C6H4Cl2CoN2 (Pnma): theory against experiment

### Volume
| source | value | notes |
|---|---|---|
| r²SCAN+rVV10 | 13.42 Å³/atom | calculated |
| measured | 13.65 Å³/atom | 298 K, diffraction |